First-principles data

Zn6SSe5 (P3m1)
functional: PET-OMat-S (machine-learned potential)
bulk elastic modulus: 57 GPa

barium iodide (Fm-3m, No. 225)
functional: GGA-PBE
bulk elastic modulus: 19 GPa

GaBP2 (R3m)
functional: GGA-PBEsol
bulk elastic modulus: 111 GPa

IrK<sub>4</sub>O<sub>6</sub>Ru (C2, No. 5)
functional: SevenNet-l3i5 (machine-learned potential)
bulk elastic modulus: 94 GPa

NbO<sub>6</sub>Pb<sub>2</sub>Ti (P4mm, No. 99)
functional: MACE-MPA-0 (machine-learned potential)
bulk elastic modulus: 59 GPa

LaNb<sub>2</sub>O<sub>8</sub>Y (C2, No. 5)
functional: MACE-MPA-0 (machine-learned potential)
bulk elastic modulus: 120 GPa

As (Pm-3m)
functional: SevenNet-l3i5 (machine-learned potential)
bulk elastic modulus: 83 GPa
experiment: As (R-3m): bulk modulus 59 GPa

ordered Sn<sub>0.625</sub>Si<sub>0.375</sub> (P3m1, No. 156)
functional: GFN1-xTB (tight binding)
bulk elastic modulus: 56 GPa

Co4 Pt1 Ru1 Si6 (#121)
functional: PET-OMat-S (machine-learned potential)
bulk elastic modulus: 179 GPa

CoFe<sub>2</sub>Pd (P-6m2, No. 187)
functional: EAM (force field)
bulk elastic modulus: 155 GPa

alpha-tin (Fd-3m, No. 227)
functional: rSCAN
bulk elastic modulus: 43 GPa
experiment: bulk modulus 43 GPa (diamond cubic (alpha))

CoGe<sub>2</sub>Pd<sub>3</sub> (Amm2, No. 38)
functional: PET-OMat-S (machine-learned potential)
bulk elastic modulus: 130 GPa

Fe<sub>2</sub>MnNi<sub>4</sub>Pt (Pmm2, No. 25)
functional: PET-OMat-S (machine-learned potential)
remark: not the ground state
bulk elastic modulus: 155 GPa

BaAl2SnO6 (R3)
functional: MACE-MPA-0 (machine-learned potential)
bulk elastic modulus: 141 GPa

CsH<sub>6</sub>MnRb (F-43m, No. 216), same cell size and shape as CsKMnH<sub>6</sub>
functional: GGA-PBEsol
bulk elastic modulus: 17 GPa

antimony(III) telluride (R-3m, No. 166), P = 4.5 GPa
functional: DFT-LDA
bulk elastic modulus: 68 GPa
experiment: Sb2Te3 (R-3m) at ambient pressure: bulk modulus 44.8 GPa (single crystal)